Computed values

Task: estimate the r²SCAN0 result for Ag2Mo2O7 in P-1.
Answer: formation energy -1.55 eV per atom

Task: estimate the revPBE result for rhombohedral CsGeCl3 in R3m (remark: it relaxed far from the starting structure).
Answer: formation energy -1.35 eV per atom

Task: estimate the MACE-MPA-0 (a learned potential that was trained on PBE), at its own relaxed structure and not DFT's result for beta-NbPt3.
Answer: formation energy -0.67 eV per atom

In the lab, CdCl2 (R-3m) shows a formation enthalpy of -391.5 kJ/mol (C19, 298.15 K).
Task: estimate the HSE06+D3 result for CdCl2 in R-3m.
Answer: formation energy -1.30 eV per atom

Q: What does r²SCAN+D4 give for N8 Si5 Sr2 in Pmn21?
A: The formation energy is -1.45 eV per atom.

In experiments on LaSb (Fm-3m), the formation enthalpy is -70.8 kcal/mol (NaCl type).
Q: What does AM05 give for NaCl-type LaSb?
A: The formation energy is -1.24 eV per atom.

As measured, MoI2 (Cmce) has a formation enthalpy of -105 kJ/mol.
Task: estimate the PBEsol result for MoI2 in Cmce.
Answer: formation energy -0.39 eV per atom

When InTe (I4/mcm) is measured, the formation enthalpy is -71.2 kJ/mol (298.15 K, direct synthesis in a calorimetric bomb).
Task: estimate the BEEF-vdW result for InTe-II.
Answer: formation energy -0.29 eV per atom